First-principles data

r2SCAN meta-GGA gives Hf3Si2 (P4/mbm) a unit-cell parameter a of 7.002 Å and a c-axis lattice parameter of 3.659 Å. In experiments on it, a = 7, c = 3.671 Å (U3Si2 type).
rVV10 gives Mn2TiS6 (P-3m1) a unit-cell parameter a of 3.406 Å and a c-axis lattice parameter of 16.63 Å.
DFT (PBEsol) predicts that Cu2Co5 (R-3m) has a unit-cell parameter a of 2.462 Å and a c-axis lattice parameter of 42.69 Å.
DFT (PBEsol) gives Al4Ag2Ni (I4mm) a unit-cell parameter a of 2.823 Å, a c-axis lattice parameter of 26.29 Å, a mass density of 6.060 g/cm³, an average nearest-neighbor distance ⟨d_NN⟩ of 2.672 Å and a smallest interatomic separation of 2.470 Å.
r2SCAN meta-GGA predicts that Ni2PtFe (I4/mmm) has a unit-cell parameter a of 3.667 Å and a c-axis lattice parameter of 7.282 Å.
r2SCAN+D3(BJ) gives As substituting for S (site 1 of 4) in ZrWMo2S8 (P-6m2) (1 in 24) a unit-cell parameter a of 3.271 Å, a c-axis lattice parameter of 24.56 Å, an average bond length at the dopant site (3 nearest neighbors) of 2.533 Å and a relative change in mean atomic volume of 0.282 %.
DFT (PBEsol) gives vanadium substituting for Co in χ-Co3W (1 of 18 replaced) a unit-cell parameter a of 5.061 Å, a c-axis lattice parameter of 4.071 Å, an average bond length at the dopant site (12 nearest neighbors) of 2.536 Å and a relative change in mean atomic volume of 1.241 %.
r2SCAN meta-GGA predicts that Cu substituting for Zn in ordered Cd0.8Zn0.2O (R3m) (1 of 4 replaced) has a unit-cell parameter a of 3.495 Å, a c-axis lattice parameter of 43.44 Å, an average bond length at the dopant site (4 nearest neighbors) of 2.044 Å and a relative change in mean atomic volume of -0.108 %.
r2SCAN meta-GGA predicts that Te substituting for As in AlIn2PAs2 (I-4m2) (25% Te-doped) has a unit-cell parameter a of 4.234 Å, a c-axis lattice parameter of 18.09 Å, an average bond length at the dopant site (4 nearest neighbors) of 2.859 Å and a relative change in mean atomic volume of 5.671 %.
r2SCAN meta-GGA gives O substituting for N (next to 5 Ti and 1 V) in VTi5C3N3 (Pm) (1 of 6 replaced) a unit-cell parameter a of 4.255 Å, a lattice parameter b of 4.244 Å, a c-axis lattice parameter of 6.756 Å, an average bond length at the dopant site (6 nearest neighbors) of 2.216 Å and a relative change in mean atomic volume of 0.341 %.
r2SCAN+rVV10 gives ZrSe3 (P21/m) a unit-cell parameter a of 5.439 Å, a lattice parameter b of 3.763 Å and a c-axis lattice parameter of 9.495 Å. Measurements on ZrSe3 (P21/m) find a = 5.415, b = 3.753 Å (monoclinic quasi-1D ZrSe3, 300 K, powder XRD, on the paper's own axes).
r2SCAN meta-GGA gives Ti substituting for Ga (site 2 of 4) in Ga4CdP4S (Cm) (1 of 12 replaced) a unit-cell parameter a of 6.756 Å, a lattice parameter b of 3.901 Å, a c-axis lattice parameter of 16.32 Å, an average bond length at the dopant site (4 nearest neighbors) of 2.424 Å and a relative change in mean atomic volume of 0.918 %.